We ran PBE on a sheet of ordered Ge₀.₅Sn₀.₅Se₂ and found that its ionization potential is 5.81 eV.
When monoclinic SiGe₂N₄ (P2₁/m) ([001]–[010] shear strain: +2.25%) is calculated with HSE06@PBE, the calculated band gap is 4.24 eV.
When Ni2InGe (Fm-3m) is calculated with MACE-MPA-0 (machine-learned potential) (remark: doubtful: the cell is unstable against strain in DFT), the elastic constant C11 is 121.6 GPa, the elastic constant C12 is 111.0 GPa and the elastic constant C44 is -92.12 GPa.
We ran optB88-vdW on rhombohedral ordered In₀.₅Ga₀.₅N (R3̄m) and found that its calculated smallest direct gap is 0.281 eV. Experiment gives In0.5Ga0.5N (alloy, wurtzite, P63mc) a band gap of 1.75 eV (film, 295 K, optical absorption).